How well do first-principles methods describe SeOF2 (Pca21)?

Volume
- calculated, SevenNet-0+D3(BJ) (machine-learned potential): 15.4 Å³/atom
- calculated, HSE06+D3: 16.46 Å³/atom
- calculated, rVV10: 15.73 Å³/atom
- calculated, rev-vdW-DF2: 15.54 Å³/atom
- calculated, HSE06+D3(BJ): 16.14 Å³/atom
- calculated, r²SCAN+D3(BJ): 15.31 Å³/atom
- calculated, r²SCAN+D4: 15.71 Å³/atom
- calculated, DFT (LDA): 12.53 Å³/atom
- calculated, r²SCAN+rVV10: 15.36 Å³/atom
- calculated, PET-OMAD-S+D3(BJ) (machine-learned potential): 15.27 Å³/atom
- lab: 16.44 Å³/atom (diffraction)